crystal	space group	functional	result	expt.
rhombohedral perovskite lanthanum cobaltate	-	DFT (r2SCAN)	average volume per atom 11.0 Å^3/atom	LaCoO3 (Pm-3m): volume 11.15 Å³/atom (diffraction)
MgZn4S5	I-4	mTASK	computed min. direct gap 4.522 eV	-